First-principles data

Crystal, Symmetry, Case, Theory, Remark, Result, experiment
γ-GaSe, R3m, "neutral Se interstitial, 28-atom cell, Se-rich", r2SCAN+D3(BJ), doubtful: it includes the strain energy of another functional's geometry, defect formation energy 1.08 eV, -
(001) trirutile-type Ta2MgO6 surface, -, 18.4 Å thick film, PET-MAD-S 1.6 (machine-learned potential), -, surface energy 2.27 J/m2, -
(110) half-Heusler RuNbSb surface, -, 6.6 Å thick film, revPBE, -, work function 3.77 eV, -
tetragonal Ti2CuS4, I4_1/amd, "Ga-on-Cu substitution, 1 of 4 replaced", DFT (LDA), doubtful: it includes the strain energy of another functional's geometry, substitution energy -0.12 eV, -
rhombohedral Sn2Au7Rb4, R-3m, "K-on-Rb substitution (17-fold site), 1 of 8 replaced", DFT (PBE), -, density of states within about 0.4 eV of the Fermi level 0.265 states/eV per atom, -
tetragonal TiZrPb2O6, P4mm, "Cl-on-O substitution (next to 1 Zr), 8.33% Cl substitution", DFT (PBE), -, lattice constant a 5.691 Å; lattice constant c 4.934 Å; mean distance from the doped site to its nearest neighbour 2.564 Å; change in volume per atom 11.70 %, -
(001) rocksalt MgSe surface, Fm-3m, 8.2 Å thick film, DFT (r2SCAN), -, electron affinity 3.12 eV, -
trigonal InSc5N6, P-3m1, "Cd-on-Sc substitution (site 3 of 3), 1 of 15 replaced", DFT (PBEsol), -, lattice constant a 3.204 Å; lattice constant c 15.57 Å; mean distance from the doped site to its 6 nearest neighbours 2.394 Å; change in volume per atom 0.999 %, -
(100) orthorhombic VTiO4 surface, Cmmm, 12.9 Å thick film, DFT (PBEsol), -, surface energy 0.42 J/m2, -
trigonal Zn2PBr, P3m1, "2D sheet, 1L", PBE+D3(BJ), -, energy of formation -0.34 eV/atom, -
rhombohedral Zn4MgO5, R-3m, "neutral vacant Zn site (site 1 of 2), 40-atom supercell, elemental reference states", DFT (r2SCAN), doubtful: it includes the strain energy of another functional's geometry, defect formation energy 5.22 eV, -
MgZnSe2, R3m, -, DFT (PBEsol), -, lowest optical phonon at the zone centre (negative if imaginary) 50.71 cm⁻¹, -
rhombohedral GeSe, R3m, "2D sheet, 2-layer-thick film", rSCAN, -, computed smallest direct gap 1.818 eV, "GeSe (Pnma): smallest direct gap = 1.52 eV (nanostructure, 4 layers, diffuse reflectance)"
CuAu-I ordered GaInAs2, -, "neutral antisite In on the Ga sublattice, 32-atom supercell, elemental reference states", DFT (LDA), doubtful: it includes the strain energy of another functional's geometry, defect formation energy -0.10 eV, -
HfTi2ZrO8, P422, -, DFT (PBEsol), -, mean electronic relative permittivity 6.190; long-wavelength refractive index (mean over directions) 2.488; birefringence (extraordinary less ordinary index) 0.145, -
(001) rutile-type OsO2 surface, -, 6.4 Å thick film, PW91, -, surface energy 2.11 J/m2, -